{"compound": "NiPt", "space_group": "#10", "system": "+2% axial strain in the [001] direction", "method": "DFT-r2SCAN", "electronic density of states near the Fermi level (within about 0.4 eV) [states/eV per atom]": 0.956, "spin polarization near E_F [%]": -52.82, "largest single-site spin moment (m_max) [μB]": 0.935, "measured": "unstrained Ni0.5Pt0.5 (alloy, Fm-3m): ordered moment 0.28 μB (for Ni, magnetic diffuse neutron scattering)"}
{"compound": "HfN4TiV", "space_group": "#36", "method": "WC", "electronic density of states near the Fermi level (within about 0.4 eV) [states/eV per atom]": 0.309}
{"compound": "Au2InPd7Sn2", "space_group": "#8", "system": "cell parameters taken from Au2AgPd7Sn2", "method": "DFT-HSE06", "electronic density of states near the Fermi level (within about 0.4 eV) [states/eV per atom]": 0.319}
{"compound": "CrN6TiZr4", "space_group": "#12", "method": "DFT-PBEsol", "electronic density of states near the Fermi level (within about 0.4 eV) [states/eV per atom]": 0.413, "spin polarization near E_F [%]": 5.28, "largest single-site spin moment (m_max) [μB]": 0.644}